Simulation summary

| formula | symmetry | case | theory | remark | result | experiment |
|---|---|---|---|---|---|---|
| the gas-phase ion-pair formation e⁻ + FeCpCl(CO)2 → FeCp(CO)2⁺ + Cl⁻ + e⁻ | - | - | ωB97M-V//ωB97X-D3(BJ) | not checked against measurements | thermochemical onset at 0 K 6.31 eV | - |
| gaseous AlF3(NHMe2) | - | name: (dimethylamine)trifluoroaluminium | CCSD(T)//ωB97X-D3(BJ) | not checked against measurements | VIE 12.54 eV; adiabatic ionization energy (cation is a weakly bound complex of fragments) 9.79 eV | - |
| gas-phase reaction SiCl2(NCMe) → SiCl2 + MeCN | - | NCMe: acetonitrile | a collision-limit estimate on PBE0-D3(BJ) | not checked against measurements | upper-bound log10 k(p→∞) at 200 °C, with k in s⁻¹ 11.6; upper-bound log10 k(p→∞) at 300 °C, with k in s⁻¹ 12.6 | - |
| In-Ga-Zn oxide (amorphous, 1:1:2 metal atomic ratio) | - | O vacancy (charge +1; the missing O was bonded to 1 In, 1 Ga and 2 Zn; nearest metals Zn at 1.7 Å, Zn at 2.0 Å, In at 2.3 Å, Ga at 2.9 Å and Ga at 3.7 Å) | HSE06 on r2SCAN geometries | not checked against measurements; a learned potential made the glass; this form is never the stable one in HSE06 | standard deviation σ of the entire In, Ga and H hyperfine pattern in ESR 16.2 mT; square root of the second central moment of the full EPR spectrum due to In, Ga and H hyperfine interactions without the nucleus contributing most 11.7 mT; PR_spin (fraction of cell, ≈160 atoms) 0.051 | - |
| monoclinic zirconia | P21/c, monoclinic | fluorine-fluorine pair (F_O–F_i), ground-state configuration in each charge state | DD-r2SCAN | the supercell may bias an open shell's anisotropy; not checked against measurements | ∂E^f/∂ε_biax, (001) plane, tensile ε > 0, q = -1, EF = VBM -22 meV/%; dE_f/dε (uniaxial stress ∥ [100], tensile ε > 0, q = -1, EF = E_VBM) 3 meV/% | - |
| amorphous InGaZnO4 quenched at 3 K/ps | - | 14 O atoms (those within 4 Å of the defect) at an O vacancy holding one H (charge +1; as H on metal; the missing O was bonded to 1 In and 2 Ga; nearest metals Ga at 1.5 Å, Ga at 2.0 Å, In at 2.5 Å, In at 3.2 Å and Ga at 3.6 Å) | r2SCAN | not checked against measurements; a learned potential made the glass; includes a lasting rearrangement of the glass; without the cell's charged background, about 0.2 eV higher per unit of positive charge | average defect-induced change in the initial-state O 1s binding energy of the same atoms 0.15 eV | - |
| (111) dinickel silicide surface | Pnma, orthorhombic | outer planes as cut: Si/Si/Ni/Ni at depths of 0.0/0.2/0.8/0.9 Å, axes: 5.0 × 3.7 × 7.0 Å | r2SCAN+rVV10//rev-vdW-DF2 | not checked against measurements | specific surface energy (at mid-range chemical potentials) 2.60 J m⁻² | - |
| non-crystalline Ga-Zn oxide of metal composition Ga:Zn = 1:5 | - | O atom (bonded to 4 Zn; 2.73 Å from the defect) at interstitial H (charge +1; as a hydroxyl; nearest metals Zn at 2.4 Å, Zn at 2.6 Å, Zn at 2.6 Å, Zn at 2.6 Å and Zn at 2.7 Å) | r2SCAN | not checked against measurements; a learned potential made the glass; without the cell's charged background, about 0.2 eV higher per unit of positive charge; with the core hole its sign may differ | O 1s binding energy shift without final-state effects, relative to the O average in the defect-free film 0.08 eV; O 1s binding energy shift without final-state effects, relative to the same atom in the absence of the defect 0.21 eV | - |
| O_i in a-In-Ga-Zn-O (In:Ga:Zn = 4:1:1) | - | charge 0, as a peroxide ion, with O bonded to Ga at 1.94 Å, Zn at 2.11 Å, In at 2.47 Å, and O bonded to In at 2.25 Å, In at 2.29 Å | r2SCAN | a learned potential made the glass | interatomic distance in the O–O bond 1.491 Å; highest harmonic frequency from a partial Hessian of the defect atoms only 829 cm-1; ⟨q_Bader⟩ of those O atoms -0.71 e | - |
| gaseous SiMe2(NCO) | - | name: (isocyanato)dimethylsilicon | binary-encounter-Bethe (BEB) theory on Hartree-Fock orbitals with an ωB97M-V threshold | not checked against measurements | maximum total electron-impact ionization cross section 12.7 Å²; E(σ_max) for electron-impact ionization 78 eV | - |
| gas-phase dissociative ionization e⁻ + MoO(OEt) → MoO + OEt⁺ (rearranged) + 2 e⁻ | - | - | r2SCAN-D4//ωB97X-D3(BJ) | not checked against measurements | thermochemical onset at 0 K 10.80 eV | - |
| an N vacancy with added 2 H near the interface of Si3N4 on Si(001) | - | 0.1 Å into the Si from interface 1 | r2SCAN | one site in one model; not checked against measurements | energy of passivation with H2 molecules as the source or sink of atoms (EF midway between the Si VBM and CBM, negative if exothermic) -1.56 eV | - |
| an isolated pair of neutral Co and Mo atoms | - | lowest electronic state found, relative to the separate atoms | scalar-relativistic LDA | not checked against measurements | E_int at R = 0.6 Å 987.7 eV; E_int at R = 0.7 Å 528.2 eV; E_int at R = 0.8 Å 292.1 eV; E_int at R = 0.9 Å 167.1 eV; E_int at R = 1 Å 96.97 eV; E_int at R = 1.1 Å 55.59 eV | - |
| the gas-phase reaction Fe(C4H6)(CO)3 → Fe(CO)3 + butadiene | - | C4H6: butadiene | PBE0-D3(BJ) | not checked against measurements | bond strength as the dissociation enthalpy at T = 298 K 227.3 kJ mol⁻¹; molar reaction entropy Δ_rS_m at 298 K and 1 bar 223 J/(mol K) | - |
| RP Ba2TiO4 | - | I4/mmm, fully optimized at zero pressure, axes referred to the Ruddlesden-Popper aristotype, a ≤ b | LDA | the same calculation in r2SCAN+rVV10 missed its lab check; functionals give different space groups | soft-mode wavenumber along a 71 cm-1; ω_soft (E ∥ b) 71 cm-1; soft-mode frequency along the c axis 193 cm-1; Δε_soft/ε_ion along a 0.99; soft-mode fraction of the ionic dielectric constant along b 0.99; soft-mode fraction of the ionic dielectric constant along c 0.50 | - |
| O_i in a-In-Ga-Zn-O (In:Ga:Zn = 4:2:3) | - | site optimized at q = 0 to a peroxide unit, with In neighbors 2.11 and 2.29 Å from one O and 2.17 and 2.21 Å from the other | HISS | a learned potential made the glass; not checked against measurements, and a related check on crystals missed; a single hole may be bound too weakly; one site in one model | acceptor level (-/0) below Ec 0.76 eV; double acceptor level (2-/-) below Ec 1.20 eV; acceptor level (-/0) above Ev 2.39 eV; double acceptor level (2-/-) above Ev 1.95 eV | - |
| gas-phase dissociation SbH2(vinyl)⁺ (rearranged) → SbH2⁺ + C2H3 | - | - | ωB97M-V//ωB97X-D3(BJ) | not checked against measurements | dissociation energy (T = 0 K) 3.88 eV | - |
| rock salt titanium nitride | - | interstitial hydrogen (H_i) diffusion, path: the lowest for long-range travel | r2SCAN | not checked against measurements | E_mig 0.44 eV | - |
| Mg_In-H complex near the a-Al2O3/a-In3GaZn2O8 interface | - | in the amorphous In3GaZn2O8, 2.4 Å away from interface 1 | HSE06 | one site in one model; shallow levels aren't counted | stable charge state q at EF = EV (amorphous In3GaZn2O8) 2 e; stable charge q with the Fermi energy at the amorphous In3GaZn2O8 conduction-band edge 0.00 e | - |
| the gas-phase dissociative ionization e⁻ + GeH4 → GeH3 + H⁺ + 2 e⁻ | - | - | PBE0-D3(BJ)//ωB97X-D3(BJ) | not checked against measurements | thermochemical onset at 0 K 17.10 eV | - |
| reaction Rh(cod)Cp(g) + 13 O2(g) → Rh(s) + 13 CO2(g) + 17/2 H2(g) | - | cod: 1,5-cyclooctadiene | ωB97M-V with measured sublimation enthalpies | this method missed its lab check | heat of reaction at 298 K (ΔH) -54.08 eV | - |
| β-Ga2O3 film (C2/m phase, (-201) orientation, free-standing, 6 cation layers) | - | 2×1 slab supercell, top and bottom each binding 4 H2O per 45 Å² cell, (hkl) in the 12.2 × 3.0 × 5.8 Å setting | r2SCAN+rVV10 | not checked against measurements | cation sublattice layer spacing L1–L2 (L1 at the surface, both faces averaged) 1.869 Å; cation sublattice layer spacing L2–L3 (L1 at the surface, both faces averaged) 2.832 Å; cation sublattice layer spacing L3–L4 (L1 at the surface, both faces averaged) 1.844 Å | - |
| otherwise hydrogen-terminated 4H-SiC(0001) surface with steps one bilayer high | - | reaction SiCl4(g) → SiCl3* + Cl* (dissociative adsorption) at two neighbouring atoms of a step's edge (bare C and bare C), surface supercell of 2.62 nm² | r2SCAN+rVV10 | this method missed its lab check on barriers; a spin crossing wasn't calculated | activation barrier relative to the adsorbed state 1.68 eV; transition-state energy relative to the separated reactants 1.33 eV; reverse barrier 2.38 eV; overall reaction barrier, maximum energy rise from any state to a subsequent state 1.68 eV | - |
| anatase (titanium dioxide) | - | cobalt at an interstitial site | DD-RSH-CAM | - | shortest Co–O bond length, q = +5 1.77 Å; shortest Co–O bond length, q = +4 1.81 Å; shortest Co–O bond length, q = +3 1.84 Å; shortest Co–O bond length, q = +2 1.94 Å; shortest Co–O bond length, q = +1 1.95 Å | - |
| gaseous GaMe2Cl | - | name: chlorodimethylgallium | ωB97M-V//ωB97X-D3(BJ) | - | energy change on structural relaxation of the cation after vertical ionization -0.63 eV | - |
| the Σ51 (117)[1-10] symmetric tilt grain boundary in diamond-cubic Si | - | - | PBEsol | not checked against measurements; may depend on the cell's size | interfacial energy of the grain boundary 0.525 J m⁻² | - |
| surface step MoH2* + H* → MoH* + H2* on the (111) face of molybdenum | - | - | optB88-vdW//rev-vdW-DF2 | the same calculation in rev-vdW-DF2 missed its lab check | activation energy relative to the separately adsorbed reactants 1.03 eV | - |
| gas-phase dissociative electron attachment e⁻ + SeMe(CF3) → Se(CF3)⁻ + CH3 | - | - | PBE0-D3(BJ)//ωB97X-D3(BJ) | not checked against measurements | thermochemical onset at 0 K -0.06 eV | - |
| the fcc Ir(111) / CsCl-type RuAl(110) junction | - | listed from the bottom up, matched at 15:8 surface cells, strained by up to 1.7%, close-packed rows parallel | r2SCAN | an idealized interface | Bader charge transfer per unit area, bottom Ir (positive when this Ir donates electrons) -5.5 e/nm²; areal net Bader charge of the upper RuAl 5.5 e/nm² | - |
| (201) iridium monosilicide surface | Pnma, orthorhombic | outer planes as cut: Ir/Si/Si/Ir at depths of 0.0/0.4/0.7/1.1 Å, axes: 5.6 × 3.3 × 6.3 Å | rev-vdW-DF2 | not checked against measurements | electron work function 5.01 eV | IrSi (Pnma): work function = 5.08 eV (photoemission in UHV) |
| α-AlF3(01-12) at its fivefold-coordinated site | - | reaction Al* + pyridine(g) → Al(py)* (py = pyridine) at a top Al atom (originally bonded to 5 F), cell area 1.92 nm² | r2SCAN+rVV10 | not checked against measurements | ΔE_uptake of the ligand -2.26 eV | - |
| CH3CH(CH3)N adsorbed on Ni/Si-terminated NiSi(010) (axes b < a < c) | - | - | rev-vdW-DF2 | - | shortest N–Si bond length between adsorbate and surface 1.82 Å; shortest N–Ni bond length between adsorbate and surface 2.28 Å; r_max(C–C), adsorbate-internal bonds 1.53 Å; C–N bond distance in the adsorbate 1.50 Å | - |